Computed values

tetragonal NdAlGe (space group I4₁md, no. 109), +2.4% biaxial strain in the (001) plane by LAK -> calculated Eg 0.00 eV
CdCoO2 (space group Pmmm), at 4.5 GPa by DFT (PBEsol) -> calculated Eg 0.00 eV
monoclinic ordered GeS₀.₂₅Se₀.₇₅ (space group Pm, no. 6) by HSE06@PBE -> calculated Eg 1.22 eV [experimental value: GeS0.25Se0.75 (alloy, Pnma): band gap 1.27 eV (nanostructure, diffuse reflectance)]
tetragonal silicon diselenide (space group I4̄2d, no. 122) by GLLB-SC -> calculated Eg 3.91 eV [experimental value: SiSe2 (phase not stated): band gap 2.4 eV]
LaYS3 (space group P3m1), +3.6% uniaxial strain along [0001] by DFT (PBE) -> calculated Eg 2.06 eV [experimental value: unstrained LaYS3 (P21/m): band gap 2.0 eV (at an unstated temperature)]
tetragonal TaVO₅ (space group I4mm, no. 107), on the lattice of TaNbO5 by revPBE (remark: doubtful: the gap is so narrow that the bands may be crossed or inverted) -> calculated Eg 0.11 eV
ilmenite-type zinc metastannate, +1% biaxial strain in the (0001) plane by DFT (PBEsol) -> calculated Eg 1.29 eV [experimental value: unstrained ZnSnO3 (R-3): optical gap 3.7 eV (at an unstated temperature, by optical absorption)]
monoclinic Hf₂ZrTiS₈ (space group P2/m, no. 10) by DFT (LDA) -> calculated Eg 0.20 eV
FeO4 (space group C2/c), on the lattice of RuO4 by r2SCAN+D3(BJ) -> calculated Eg 0.95 eV
monoclinic CdZn₃SO₃ (space group Pm, no. 6), +1.5% biaxial strain in the (001) plane by HSE06@PBE -> calculated Eg 1.51 eV
hcp Pd (space group P63/mmc), -1% biaxial strain in the (10-10) plane by rev-vdW-DF2 -> calculated Eg 0.00 eV [experimental value: unstrained Pd (phase not stated): band gap 0 eV (a metal, no gap)]
trigonal WMoS₂Se₂ (space group P3m1, no. 156), +2% biaxial strain in the (0001) plane by HSE06@PBE -> calculated Eg 1.07 eV [experimental value: WMoS2Se2 (alloy, P63/mmc): optical gap 1.74 eV (nanostructure, UV-Vis absorbance)]
Ni3AgCu2Bi2 (space group Pmm2), -2.4% uniaxial strain along [010] by DFT (PBE) -> calculated Eg 0.00 eV
PtNi3Al4 (space group P4/mmm), +1.8% shear strain between [001] and [110] by DFT (r2SCAN) -> calculated Eg 0.00 eV
TiSn₂S₃Se₃, ultrathin sheet, +1% uniaxial strain along a shortest lattice vector, other dimensions held by WC -> calculated Eg 0.00 eV
tetragonal In₂AlAs₃ (space group I4̄m2, no. 119), -2% uniaxial strain along [110] by HSE06@PBE -> calculated Eg 0.88 eV